YSc2N3 (P4/mmm) (+1.5% (100) biaxial strain) was studied in HSE06, where its calculated smallest valence-to-conduction band gap at the same k-point equals 0.838 eV.
Mo2RhCoAl4 (R-3m) (12 GPa) was studied in PBE, where its mean density of states in a window of roughly ±0.2 eV centred on EF equals 1.175 states/eV per atom, its spin polarization near the Fermi level equals -55.99 % and its largest on-site spin moment equals 0.884 μB.
Ru2CoNiSi8 (C2/m) was studied in MACE-MPA-0 (machine-learned potential), where its bulk elastic modulus equals 175 GPa.
Ta2Mo3Co3 (Amm2) was studied in PBE, where its ρ_calc equals 11.79 g/cc, its mean nearest-neighbor separation equals 2.582 Å, its lattice constant a equals 4.384 Å, its b-axis length equals 5.217 Å, its c-axis lattice parameter equals 10.18 Å and its average Ta-site bond length (12 nearest neighbors) equals 2.776 Å.
Within PBE+U, Pb5ZrMn4O15 (Pmm2) is found to have an enthalpy of formation of -1.86 eV atom⁻¹.
A nanosheet of Sb2Te3 was studied in LDA, where its electron affinity χ equals 4.38 eV.
Within PBE, Pd4Se (P-421c) (uniaxial strain ∥ [001]: +1.5%) is found to have a mean atomic volume of 16.2 Å³/atom.
Within PBE, NdLa (R-3m) (-1.5% biaxial strain in the (0001) plane) is found to have a lattice constant a of 3.627 Å, a c-axis lattice parameter of 18.25 Å, a ρ_calc of 6.785 g/cc, a mean nearest-neighbor separation of 3.627 Å, a shortest La nearest-neighbour distance of 3.627 Å and a largest La–ligand distance in the first coordination shell of 3.693 Å.
Within PBEsol, MgZn3O4 (Cm) (-1.2% (100) biaxial strain) is found to have a mean atomic volume of 11.7 Å³/atom.
Within MACE-MPA-0+D3(BJ) (machine-learned potential), Li4ClI3 (P3m1) is found to have a mean atomic volume of 28.1 Å³/atom.
Ru3Pt (P-6m2) (-0.5% (0001) biaxial strain) was studied in PBEsol, where its (0001) out-of-plane strain equals 0.371 %.
Within revTPSS, bcc Fe (Im-3m) is found to have a mean atomic volume of 10.9 Å³/atom. As measured, it has a volume of 11.84 Å³/atom (diffraction).
Within HSE06@PBE, LaLuAl2O6 (R32) (remark: doubtful) is found to have a calculated energy gap of 7.07 eV.
Within PBEsol, Cu2ScAlO4 (P-3m1) is found to have a mean atomic volume of 11.3 Å³/atom.
Within LDA, CdMgSSe (P3m1) ((11-20) biaxial strain, ε∥ = +1.5%, ε⊥ = 0) is found to have a calculated smallest valence-to-conduction band gap at the same k-point of 1.050 eV.
In2AlAsSb2 (Imm2) was studied in PBE, where its frequency of the lowest Γ-point optical mode (negative values denote imaginary frequencies) equals 38.47 cm⁻¹.
Within PBEsol, ScAl3O6 (P-3m1) is found to have a frequency of the lowest Γ-point optical mode (negative values denote imaginary frequencies) of 139.7 cm⁻¹, a mean clamped-ion dielectric constant of 3.704, a n∞ (orientational average) of 1.925 and a birefringence Δn (ne − no) of -0.075.
Within HSE06@PBE, Ga8TeSe7 (P3m1) (+1.5% uniaxial strain along [11-20]) is found to have a calculated smallest valence-to-conduction band gap at the same k-point of 1.092 eV.
W2SeTe3 (Pm) was studied in LDA (remark: doubtful: it includes the strain energy of another functional's geometry), where its enthalpy of formation equals -0.16 eV atom⁻¹.
Within PET-OMat-S (machine-learned potential), Ca2Cu6P5 (I4/mmm) (-2% (001) biaxial strain) is found to have a mean atomic volume of 14.9 Å³/atom.
Within rev-vdW-DF2, Sn4ZnS5 (I4/mmm) (1.5 GPa) is found to have a mean atomic volume of 23.0 Å³/atom.
ZrS2 (P21/c) (+1.5% uniaxial strain along [001]) was studied in PBEsol, where its largest Zr–ligand distance in the first coordination shell equals 2.665 Å and its average strain perpendicular to the loading direction equals -0.317 %.
Within PBE, wurtzite BP (P63mc) is found to have a frequency of the lowest Γ-point optical mode (negative values denote imaginary frequencies) of 215.6 cm⁻¹ and a mean clamped-ion dielectric constant of 9.097. As measured, BP (zinc-blende, F-43m) has an electronic permittivity of 8.2.
ScGaO3 (C2/m) (-1.2% (010) biaxial strain) was studied in PET-OMat-S (machine-learned potential), where its E(ε) − E(0) equals 3.046 meV per atom and its average in-plane stress (σxx + σyy)/2 (tensile > 0) equals -3.366 GPa.